formula	space group	case	observed	theory	remark	result
Pd2Si3	P-4c2	-	-	DFT-r2SCAN	-	enthalpy of formation -0.1 eV atom⁻¹
barium silver indium silicide Ba₂Ag₄InSi₃	P4̄m2	-	-	DFT-PBEsol	-	enthalpy of formation -0.3 eV atom⁻¹
intermetallic ScTa₅	Cmmm	at 1 GPa	-	DFT-PBEsol	-	volume 18 Å³/atom
aluminum niobium fluoride AlNbF₈	Amm2	-	-	DD-RSH-CAM	-	theoretical minimum direct band gap 10.73 eV; median optical transition energy 18.21 eV
Ga₂In₃P₂As₃	Imm2	under biaxial strain of -1.2% in the (010) plane	-	DFT-r2SCAN	-	strain energy 3.250 meV per atom; direction-averaged in-plane stress σip (positive for tension) -1.712 GPa
iron silicide Fe₅Si	P3̄m1	-	-	DFT (LDA)	-	near-Fermi-level density of states (DOS, window half-width ≈ 0.2 eV) 1.052 states/eV per atom; degree of spin polarisation around EF 16.47 %; maximum atom-resolved spin moment 2.265 μ_B
intermetallic CuIn₃	Pm3̄m	-	-	DFT-r2SCAN	-	near-Fermi-level density of states (DOS, window half-width ≈ 0.2 eV) 0.440 states/eV per atom; average Fermi velocity 12.73 10⁵ m/s; energy relative to the P3m1 phase 78.41 meV per atom
barium iron selenide BaFe₂Se₄	I4/m	-	a = 8.015, c = 5.494 Å (295 K, powder X-ray diffraction)	DFT-PBEsol	not the ground state	a-axis length 7.764 Å; c-axis lattice parameter 5.177 Å; crystal density 6.012 g/cm^3; average nearest-neighbor distance ⟨dNN⟩ 2.408 Å; minimum first-shell coordination distance d_min of Se 2.247 Å; maximum first-shell bond length around selenium 2.247 Å
intermetallic FeNi₇	P6̄m2	-	-	DFT-PBEsol	-	enthalpy of formation 0.0 eV atom⁻¹
barium strontium lutetium oxide Ba₂SrLu₄O₉	R32	at 10 GPa	-	DFT-PBEsol	-	volume 15 Å³/atom
tin fluoride SnF₄	C2/c	-	-	rVV10	-	average electron effective mass 0.48 m_e
Rb2Sc2Bi2Te	I4/mmm	on the lattice of Rb2Sc2Bi2Se	-	DFT-HSE06	-	theoretical band gap 0.0 eV
ZrMo3V2N6	P3m1	-	-	vdW-DF2	-	near-Fermi-level density of states (DOS, window half-width ≈ 0.4 eV) 0.535 states/eV per atom
Sn2TiO4	P42/mbc	+3% uniaxial strain along [110], other dimensions held	unstrained Sn2TiO4 (P42/mbc): band gap 1.5 eV (powder, surface photovoltage spectroscopy)	AM05	-	theoretical band gap 1.1 eV
CO₂	P4₂/mnm	at 4 GPa	CO2 (Pa-3) at ambient pressure: volume 14.82 Å³/atom (150 K, diffraction)	rev-vdW-DF2	-	volume 11 Å³/atom
PbAs₂O₆	P3̄1m	in the unit cell of PbV₂O₆	-	DFT-HSE06	-	average electron effective mass 0.37 m_e
intermetallic In₂Sn₅	R3̄m	-	-	DFT-PBEsol	doubtful	near-Fermi-level density of states (DOS, window half-width ≈ 0.2 eV) 0.457 states/eV per atom
barium lead tin oxide BaPbSn₂O₆	Amm2	-	-	DFT-PBEsol	-	lowest ω_opt(Γ) (< 0 if imaginary) 46.55 1/cm
HgMg₂Se₂Te	Cmc2₁	-	-	WC	doubtful: it includes the strain energy of another functional's geometry	enthalpy of formation -0.8 eV atom⁻¹
intermetallic ScNiBi₂	P4/nmm	-	-	PBEsol+SOC	-	near-Fermi-level density of states (DOS, window half-width ≈ 0.2 eV) 0.622 states/eV per atom
α-Ga₂O₃	-	-	Ga2O3 (C2/m): volume 10.44 Å³/atom (273 K, diffraction)	GFN1-xTB (tight binding)	-	volume 10 Å³/atom
AlAsSSe3	P1	+1.6% uniaxial strain along [010], other dimensions held	-	DFT-PBEsol	-	strain energy 0.274 meV per atom; uniaxial stress (+ tensile, − compressive) 0.454 GPa
WK₃O₄F	P4̄3m	-	-	PET-OMat-S (machine-learned potential)	-	volume 21 Å³/atom
barium magnesium copper arsenide Ba₃Mg₂Cu₂As₄	P3̄m1	-	-	DFT (LDA)	-	median optical transition energy 2.695 eV